1. trigonal NaGaTe2 (P-3m1): hybrid DFT (HSE06) calculated smallest direct gap 0.918 eV
2. tetragonal Li2CdBr4 (P-42m): MACE-MPA-0 (machine-learned potential) shear modulus (Hill average) 5.38 GPa, Young's modulus (Hill average) 14.04 GPa, elastic constant C11 14.69 GPa, elastic constant C12 8.70 GPa, elastic constant C13 11.34 GPa, elastic constant C33 17.89 GPa
3. orthorhombic Cd2Pb3S3Se2 (Imm2): PET-OMAD-S (machine-learned potential) volume 31.9 Å³ per atom
4. monoclinic KO2Cl (C2/c): DFT (r2SCAN) static dielectric constant 4.5
5. Cs2AuAs (Cmcm), +0.75% biaxial strain in the (001) plane: PET-MAD-S 1.6 (machine-learned potential) volume 37.5 Å³ per atom
6. orthorhombic BaSrCdF6 (Imm2): hybrid DFT (HSE06) calculated band gap 6.89 eV
7. orthorhombic Mo2VSi3 (Amm2): r²SCAN+SOC volume 13.7 Å³ per atom
8. monoclinic GeSe2O6 (P2_1/c), -1% (100) biaxial strain: DFT (PBEsol) static dielectric constant 8.5
9. tetragonal Mg4VO5 (I4/m): PET-OMat-S (machine-learned potential) (remark: not the ground state; without LO-TO splitting) highest zone-center phonon frequency 522 cm⁻¹
10. orthorhombic Y4Se3S3 (Pmc2_1), constrained to the La4Se3S3 lattice: TM (remark: doubtful: a control may not isolate what it is meant to, or may not be quite as described) calculated smallest direct gap 1.202 eV
11. trigonal Pt2Ag (P-3m1): DFT (r2SCAN) density of states within about 0.2 eV of the Fermi level 0.928 states/eV per atom, mean Fermi velocity 4.903 10⁵ m/s, Drude plasma energy (mean over directions) 7.208 eV, Drude plasma energy (in the basal plane) 7.903 eV, Drude plasma energy (along c) 5.563 eV, resistivity times mean free path, ρλ (mean over directions) 6.416 10⁻¹⁶ Ω m²
12. TiTa2Nb3C3 (R3): MACE-MPA-0 (machine-learned potential) (remark: doubtful: the cell is unstable against strain in DFT) elastic constant C44 65.42 GPa, Poisson's ratio (Hill average) 0.323, longitudinal speed of sound in a polycrystal 6.078 km/s, transverse speed of sound in a polycrystal 3.108 km/s, elastic Debye temperature 432.1 K
13. Ba3Bi2 (R-3): DFT (PBEsol) (remark: without LO-TO splitting) highest zone-center phonon frequency 104 cm⁻¹
14. AcSBr (P4/nmm): vdW-DF2 bulk modulus 44 GPa
15. monoclinic TiSe2I2 (C2/m): r²SCAN+D3(BJ) lowest optical phonon at the zone centre (negative if imaginary) 50.77 cm⁻¹
16. cubic Ni7Au (Fm-3m): MACE-MPA-0 (machine-learned potential) bulk modulus 191 GPa
17. orthorhombic CaPd2AsP3 (Imm2): DFT (r2SCAN) mean distance from As to its 4 nearest neighbours 2.401 Å
18. tetragonal InPO4 (indium phosphate) (I4_1/amd): HSE03 calculated smallest direct gap 4.866 eV
19. trigonal CSi3Ge4 (P3m1): r²SCAN+SOC volume 19.0 Å³ per atom
20. lithium niobite (LiNbO2): PET-OMat-S+D3(BJ) (machine-learned potential) mean lattice thermal conductivity at 300 K 21.46 W/(m K), lattice thermal conductivity across the c axis at 300 K 29.39 W/(m K), lattice thermal conductivity along the c axis at 300 K 5.586 W/(m K), mean lattice thermal conductivity at 300 K with a single isotope of each element 21.81 W/(m K)
21. cristobalite-type aluminum phosphate (I-4), -2% (001) biaxial strain: r²SCAN+rVV10 volume 14.4 Å³ per atom [measured: unstrained AlPO4 (P3121): volume 12.86 Å³/atom (diffraction)]
22. tetragonal MgGa2Se4 (magnesium gallium selenide) (I-42m), constrained to the MgAl2Se4 lattice: evGW0@r²SCAN calculated band gap 2.70 eV [measured: unstrained MgGa2Se4 (defect chalcopyrite-like, tetragonal, I-4): band gap 2.96 eV (powder, 300 K, UV-Vis-NIR diffuse reflectance)]
23. orthorhombic ZnYAl4 (Immm): DFT (PBEsol) (remark: without LO-TO splitting) highest zone-center phonon frequency 341 cm⁻¹
24. SrGeNb2O8 (C2/m): DFT (r2SCAN) (remark: without LO-TO splitting) highest zone-center phonon frequency 918 cm⁻¹